First-principles data

formula, space group, measured, theory, remark, length of lattice vector a [angstrom], c-axis length [angstrom], theoretical density [g/cm^3], mean nearest-neighbour (NN) spacing [angstrom], minimum nearest-neighbour distance [angstrom]
GdC₂ (gadolinium dicarbide), No. 139, "a = 3.718, c = 6.275 Å (diffraction), density = 6.94 g/cm³ (X-ray density)", PBEsol, not the ground state, 3.670, 6.219, 7.188, 1.687, 1.301